Q: What does PBE0 give for Sc2GaN3 (space group P-3m1) (-2.4% uniaxial strain along [11-20])?
A: The calculated smallest direct gap is 3.734 eV.

Q: What does DFT (LDA) give for IrHf2NbO8 (space group Cmm2, #35) (+2.4% axial strain along [100] at fixed cross-section)?
A: The calculated smallest direct gap is 0.648 eV.

Q: What does DFT (LDA) give for PbCl2 (space group P-3m1)?
A: The calculated smallest direct gap is 2.698 eV.
As measured, PbCl2 (Pnma) has a band gap of 4.86 eV (probably a direct gap, at an unstated temperature, from optical spectra, on microcrystals embedded in NaCl).

Task: estimate the PBEsol+D3(BJ) result for Zn2SSe (space group P3m1, #156) (+4.5% axial strain along [11-20] at fixed cross-section).
Answer: calculated smallest direct gap 1.603 eV

Task: estimate the HSE06@PBE result for Li6NBr3 (space group Fm-3m, #225).
Answer: calculated smallest direct gap 3.426 eV

Q: What does HSEsol give for Sr2CrN3 (space group P-1) (at 3 GPa)?
A: The calculated smallest direct gap is 1.980 eV.

Task: estimate the PBE+D3 result for AlN (space group Fm-3m) (+1% uniaxial strain along [111]).
Answer: calculated smallest direct gap 5.462 eV
When AlN (F-43m) is measured, the smallest direct gap is 5.93 eV (film, spectroscopic ellipsometry).

Task: estimate the DFT-PBE result for Sn2GeSiO8 (space group Imm2) (-1.2% biaxial strain in the (001) plane).
Answer: calculated smallest direct gap 1.454 eV